Task: estimate the r2SCAN meta-GGA result for V5IrSi2 [No. 115].
Answer: cell volume per atom 12.8 Å^3/atom

Q: What does HSE06 hybrid DFT give for NaCdI3 [R-3]?
A: The calculated band-gap energy is 3.43 eV.

Q: What does r2SCAN meta-GGA give for HgTa2O6 [No. 136] ((001) plane strained biaxially by -1.5%)?
A: The calculated direct gap Eg,dir is 2.714 eV.

Task: estimate the PET-MAD-S 1.6 (machine-learned potential) result for TaTiRu2 [Pmma] (+1.5% biaxial strain in the (010) plane, other dimensions held).
Answer: energy difference ΔE with respect to the unstrained lattice 8.307 meV atom⁻¹ and mean in-plane stress σ∥ (positive = tensile) 5.596 GPa

Q: What does DFT (PBEsol) give for BaCuTiH6 [F-43m] (-1% uniaxial strain along [111])?
A: The cell volume per atom is 12.0 Å^3/atom.

Q: What does PET-OMat-S (machine-learned potential) give for Nb5CuAl4 [No. 123] ((110) plane strained biaxially by +0.8%)?
A: The cell volume per atom is 16.6 Å^3/atom.

Task: estimate the r²SCAN+rVV10 result for NbSnPt2S8 [No. 10].
Answer: density of states N(E) averaged over approximately EF ± 0.4 eV 0.196 states/eV per atom, Voigt–Reuss–Hill shear modulus 29.58 GPa, Young's modulus (Voigt–Reuss–Hill average) 72.56 GPa and νH 0.227

Task: estimate the HSE06+D3(BJ) result for C34H24Se2 [C2/c].
Answer: E_form 0.06 eV/atom

Task: estimate the r²SCAN+rVV10 result for KMgBiI6 [No. 149] ((0001) plane strained biaxially by +1.5%) (remark: doubtful).
Answer: hole effective mass mh* harmonically averaged over directions 1.882 mₑ

Task: estimate the PET-OMAD-S (machine-learned potential) result for Zr4Pt4SiGe3 [No. 6].
Answer: Voigt–Reuss–Hill shear modulus 79.33 GPa, Young's modulus (Voigt–Reuss–Hill average) 205.6 GPa, νH 0.296, polycrystalline P-wave velocity 4.856 km s⁻¹, transverse sound velocity vt of the polycrystalline aggregate 2.615 km s⁻¹ and Debye temperature (elastic) 340.7 K

Task: estimate the DFT (PBEsol) result for Na6Bi2SC4O16 [No. 203].
Answer: E_form -1.57 eV/atom

Task: estimate the DFT-LDA result for NaCrSe2 [No. 164].
Answer: cell volume per atom 19.6 Å^3/atom
As measured, NaCrSe2 (R-3m) has a volume of 20.34 Å³/atom (4 K, diffraction).

Task: estimate the MACE-MPA-0 (machine-learned potential) result for Y5HfN6 [No. 12].
Answer: bulk modulus B 172 GPa

Task: estimate the r2SCAN meta-GGA result for Hf4NbCrN6 [No. 38].
Answer: calculated band-gap energy 0.00 eV

Q: What does DFT (PBEsol) give for Ru3Ni3Ge2Si2 [Cm] (-1% biaxial strain in the (010) plane)?
A: The density of states N(E) averaged over approximately EF ± 0.2 eV is 0.680 states/eV per atom, the energy difference ΔE with respect to the unstrained lattice is 1.929 meV atom⁻¹ and the mean in-plane stress σ∥ (positive = tensile) is -2.319 GPa.

Task: estimate the DFT (PBEsol) result for GeSi2O6 [No. 21].
Answer: cell volume per atom 14.9 Å^3/atom

Task: estimate the N12-SX result for CaAgAs [P-62m].
Answer: energy per atom referenced to the P63mc structure -51.12 meV atom⁻¹

Q: What does r²SCAN+D3(BJ) give for C6H4S4 [No. 14] (at 1.5 GPa) (remark: without LO-TO splitting)?
A: The maximum zone-center phonon frequency (no LO-TO splitting) is 3237 cm^-1.

Task: estimate the r²SCAN+D3(BJ) result for Hf2Te3OCl4 [No. 8].
Answer: electron effective mass 0.95 mₑ

Task: estimate the MACE-MPA-0 (machine-learned potential) result for MnRhCoSi [No. 216].
Answer: bulk modulus B 206 GPa

Task: estimate the r²SCAN+rVV10 result for TaPtSe3Te [Cm].
Answer: density of states N(E) averaged over approximately EF ± 0.2 eV 0.552 states/eV per atom

Task: estimate the HSE06 hybrid DFT result for Na2PtS2 [No. 71].
Answer: calculated band-gap energy 1.82 eV

Q: What does r2SCAN meta-GGA give for RhNi2Cu2Al5 [No. 99] (ε_biax = +1% in the (001) plane, all other strains zero)?
A: The nearest-neighbor distance averaged over all atoms is 2.531 angstrom, the minimum first-shell coordination distance d_min of Ni is 2.484 angstrom and the longest Ni bond length in the first coordination shell is 2.970 angstrom.

Task: estimate the rev-vdW-DF2 result for Ti3S3Se2Te [No. 156].
Answer: unit-cell parameter a 3.433 angstrom, unit-cell edge length c 18.74 angstrom, density 4.561 g/cc and nearest-neighbor distance averaged over all atoms 2.523 angstrom

Q: What does HSE06+D3(BJ) give for In4SSe3Te2 [No. 160]?
A: The calculated band-gap energy is 0.00 eV.

Q: What does HSE06 hybrid DFT give for Zn2SnGeAsSb3 [No. 1] (at 1 GPa) (remark: doubtful)?
A: The calculated band-gap energy is 0.52 eV.

Q: What does PET-OMat-S (machine-learned potential) give for Y3Ge7 [No. 65] ((001) plane strained biaxially by +3.6%)?
A: The energy difference ΔE with respect to the unstrained lattice is 18.69 meV atom⁻¹ and the mean in-plane stress σ∥ (positive = tensile) is 3.727 GPa.

Task: estimate the PET-OMat-S (machine-learned potential) result for CrPt6Cu [Fm-3m] (at 2 GPa).
Answer: cell volume per atom 14.6 Å^3/atom

Task: estimate the r²SCAN+D3(BJ) result for C5H13N3O3 [No. 2] ((001) plane strained biaxially by -2%).
Answer: calculated direct gap Eg,dir 4.225 eV

Task: estimate the DFT-LDA result for SbO2IF8 [P21/c].
Answer: cell volume per atom 11.9 Å^3/atom
Measurements on it find a volume of 14.60 Å³/atom (diffraction).

Q: What does OFR2 give for Au3InBi [No. 156] ((0001) plane strained biaxially by +3%)?
A: The density of states N(E) averaged over approximately EF ± 0.2 eV is 0.343 states/eV per atom and the mean in-plane stress σ∥ (positive = tensile) is 2.858 GPa.

Task: estimate the DFT (PBEsol) result for LaTiNO2 [No. 24] ((001) plane strained biaxially by +3%) (remark: doubtful).
Answer: hole effective mass mh* harmonically averaged over directions 1.054 mₑ